DFT results

rev-vdW-DF2 run on FeSe [Pnma, orthorhombic] finished: volume = 14 Å³/atom [expt.: FeSe (P4/nmm): volume 19.68 Å³/atom (293 K, diffraction)]
SevenNet-l3i5+D3(BJ) (machine-learned potential) run on Mg4CdO5 [Immm, orthorhombic], at 8 GPa finished: volume = 10 Å³/atom
PBE+D3(BJ) run on GeSi5C5Sn [Pm, monoclinic], +1% biaxial strain parallel to (001) finished: density of states within about 0.4 eV of the Fermi level = 0.102 states/eV per atom, energy relative to the unstrained cell = 2.485 meV/atom, mean in-plane stress, positive in tension = 3.346 GPa
DFT-PBEsol run on Bi4N3F3 [C2/m] finished: lattice constant a = 12.47 Å, lattice constant b = 3.640 Å, lattice constant c = 9.074 Å, density = 9.313 g/cm³, mean distance to the nearest neighbour = 2.316 Å, β of the conventional cell = 125.9 °
AM05 run on GeBiSbTe4, two-dimensional crystal (remark: doubtful) finished: ionization potential = 5.1 eV
DFT-PBEsol run on AuAsSSe [R3m, rhombohedral], at 3 GPa finished: electron effective mass = 0.21 m_e
DFT-PBEsol run on Pd2Au3Bi2Si3 [P2/m, monoclinic] finished: mean distance from the Bi site to its 10 nearest neighbours = 3.131 Å
PET-MAD-S 1.6 (machine-learned potential) run on CaSi2 [Fm-3m] finished: energy relative to the R-3m structure = 976.7 meV/atom
rev-vdW-DF2 run on SnSi2O6 [C2, monoclinic] finished: volume = 14 Å³/atom
DFT-r2SCAN run on GaAlP2 [P-4m2, tetragonal], at 3 GPa finished: change in volume = -3.096 %
DFT-PBE run on Sm2Mn5Si8 [P-3m1, trigonal] finished: lattice constant a = 3.965 Å, lattice constant c = 16.65 Å
DFT-PBEsol run on Cd2SSe [R3m], +1% biaxial strain in the (0001) plane finished: strain normal to the (0001) plane = -0.890 %
DFT-PBEsol run on HfTa4C5 [C2/m], -2.4% uniaxial strain along [010] finished: lattice constant a = 10.57 Å, lattice constant b = 3.085 Å, lattice constant c = 7.801 Å, density = 14.48 g/cm³, mean distance to the nearest neighbour = 2.212 Å, shortest distance from Hf to its first shell of neighbours = 2.250 Å
DFT (LDA) run on Ti2NbCo8Cu [Pmm2, orthorhombic] (remark: doubtful: it includes the strain energy of another functional's geometry) finished: formation energy = -0.2 eV/atom
PET-OMat-S (machine-learned potential) run on TiMo3CN3 [P3m1, trigonal] finished: volume = 10 Å³/atom
DFT-PBEsol run on InGa2P3 [I-4m2, tetragonal], +4.5% [100]/[001] shear strain finished: mean distance to the nearest neighbour = 2.379 Å, shortest distance from Ga to its first shell of neighbours = 2.348 Å, longest distance from Ga to its first shell of neighbours = 2.397 Å
PBE+U run on Y2MnVO6 [P2_1/c, monoclinic] finished: volume = 12 Å³/atom
DFT-r2SCAN run on alpha-Li3N, uniaxially strained by -1% along [0001] finished: energy relative to the unstrained cell = 0.623 meV/atom, uniaxial stress, positive in tension = -1.571 GPa
DFT-PBE run on HfZrC2 [P4/mmm, tetragonal], uniaxially strained by -1.5% along [100] finished: volume = 13 Å³/atom
optB88-vdW run on HfSi5C6 [P3m1] (remark: doubtful: it includes the strain energy of another functional's geometry) finished: formation energy = -0.2 eV/atom
PET-OMat-S (machine-learned potential) run on TaNbVN3 [P3m1] finished: shear modulus (Hill average) = 212.6 GPa, Young's modulus (Hill average) = 521.9 GPa, elastic constant C11 = 601.2 GPa, elastic constant C12 = 165.3 GPa, elastic constant C13 = 152.1 GPa, elastic constant C33 = 743.1 GPa
DFT-PBEsol run on LuScTaNbO8 [P2, monoclinic], +4.5% biaxial strain parallel to (010) finished: hole mass (harmonic mean over directions) = 1.880 m_e, energy relative to the unstrained cell = 44.63 meV/atom, mean in-plane stress, positive in tension = 13.08 GPa
DFT-PBEsol run on MgNiTe2 [P-4m2, tetragonal] finished: density = 5.119 g/cm³, mean distance to the nearest neighbour = 2.547 Å, lattice constant a = 4.361 Å, lattice constant c = 5.768 Å, mean distance from the Ni site to its 4 nearest neighbours = 2.468 Å
GLLB-SC run on HfGe2TiO8 [C2/m, monoclinic] finished: theoretical smallest direct gap = 3.518 eV